Calculated properties

- Cd5ZnP2As2 (Cmmm): PET-OMat-S (machine-learned potential) mean atomic volume 25 Å^3/atom
- ThS (Fm-3m): LDA mean atomic volume 22 Å^3/atom [observed: volume 22.93 Å³/atom (diffraction)]
- Ga2NP (P3m1): PBEsol+D3(BJ) D(E) averaged from about 0.4 eV below to about 0.4 eV above EF 0.069 states/eV per atom
- luzonite-type Ga3InN4: PET-OMat-S (machine-learned potential) mean atomic volume 13 Å^3/atom